Calculated properties

We ran r2SCAN meta-GGA on Nb3GaN6 (No. 164) and found that its calculated energy band gap is 0.00 eV. When TbH3 (Fm-3m) is calculated with HSE06 hybrid DFT (remark: 4f levels left out), the calculated energy band gap is 0.00 eV. We ran HSE06 hybrid DFT on Zn3TeS2 (P31) and found that its calculated energy band gap is 2.45 eV. We ran r2SCAN meta-GGA on LiSc2O3 (C2/m) and found that its calculated energy band gap is 0.00 eV. We ran HSE06 hybrid DFT on CrFe3O6 (No. 8) and found that its calculated energy band gap is 3.21 eV. When potassium metavanadate (No. 57) is calculated with HSE06 hybrid DFT, the calculated energy band gap is 4.66 eV. Experimentally, KVO3 (Pbcm) has a band gap of 3.1 eV (powder, 295 K, diffuse reflectance). When SnAg2Te3 (No. 164) is calculated with HSE06 hybrid DFT, the calculated energy band gap is 0.00 eV. Experimentally, SnAg2Te3 (phase not stated) has a band gap of 0.08 eV (thermal gap, transport). When Na2Si (No. 152) is calculated with HSE06 hybrid DFT, the calculated energy band gap is 0.00 eV. We ran r2SCAN meta-GGA on Ba3RhAs3 (P63/mmc) and found that its calculated energy band gap is 0.00 eV. When Sr8Se5S2 (No. 139) (start: r²SCAN) is calculated with GW (G0W0@r²SCAN), the calculated energy band gap is 1.33 eV. When PdLi25Te13 (No. 47) is calculated with r2SCAN meta-GGA, the calculated energy band gap is 0.37 eV. When PdFeZr2 (No. 225) is calculated with r2SCAN meta-GGA, the calculated energy band gap is 0.00 eV. We ran r2SCAN meta-GGA on Bi2ZnAg2Cs2 (No. 12) and found that its calculated energy band gap is 1.31 eV. We ran r2SCAN meta-GGA on Sc4Be10Sr5O21 (No. 44) and found that its calculated energy band gap is 1.90 eV. When CaMnO(AsO4) (C2/c) is calculated with r2SCAN meta-GGA, the calculated energy band gap is 1.28 eV. We ran r²SCAN+U on Mn3NiMg4O8 (No. 21) and found that its calculated energy band gap is 2.34 eV. When ZnHgF4 (No. 13) is calculated with GW (G0W0@HSE06), the calculated energy band gap is 5.57 eV. When ErH6B (No. 2) is calculated with HSE06+D3 (remark: 4f levels left out), the calculated energy band gap is 1.80 eV. We ran r2SCAN meta-GGA on In2SiO5 (No. 71) and found that its calculated energy band gap is 1.21 eV. We ran HSE06 hybrid DFT on LiK3Ge2Si2 (No. 62) and found that its calculated energy band gap is 1.78 eV. When PtTi2O6 (P42/mnm) is calculated with r2SCAN meta-GGA, the calculated energy band gap is 0.93 eV. We ran r2SCAN meta-GGA on Be7BP3 (R3m) and found that its calculated energy band gap is 0.31 eV. We ran r²SCAN+rVV10 on Mg4SnO5 (I4/mmm) and found that its calculated energy band gap is 1.51 eV. When Nb2Zn2Te5 (No. 164) is calculated with r²SCAN+rVV10, the calculated energy band gap is 0.00 eV. When Be23Si5N22 (No. 25) is calculated with r2SCAN meta-GGA, the calculated energy band gap is 3.49 eV. We ran r²SCAN+U on V2HfO5 (No. 166) and found that its calculated energy band gap is 1.12 eV. When RbCO2N4 (No. 15) is calculated with HSE06 hybrid DFT, the calculated energy band gap is 2.38 eV. We ran HSE06 hybrid DFT on RuNd2LiO6 (No. 14) (remark: 4f levels left out) and found that its calculated energy band gap is 2.55 eV. We ran r²SCAN+U on InAl2GeO6 (R-3) and found that its calculated energy band gap is 3.93 eV. When Ni4MoP (No. 6) is calculated with r2SCAN meta-GGA, the calculated energy band gap is 0.00 eV. When TcKAs (No. 129) is calculated with HSE06 hybrid DFT, the calculated energy band gap is 0.00 eV. We ran HSE06 hybrid DFT on WSn4SiO9 (No. 82) and found that its calculated energy band gap is 3.39 eV.